[r2SCAN meta-GGA] (001)-oriented paramontroseite VO2 surface (Pnma): E_surf = 0.5 J/m2
[r2SCAN meta-GGA] NaNbO3 (R3c): atomic volume = 12 Å3/atom [lab value: volume 11.93 Å³/atom (84 K, diffraction)]
[r2SCAN meta-GGA] (121)-oriented CsVWO6 surface (Ima2): E_surf = 0.5 J/m2
[r2SCAN+U] NiGeRuO5 (I4/mmm): largest local moment = 1.66 Bohr magnetons, spontaneous magnetization = 0.00 T, energy gain of the FM state over the most stable alternative spin configuration = -9 meV per magnetic atom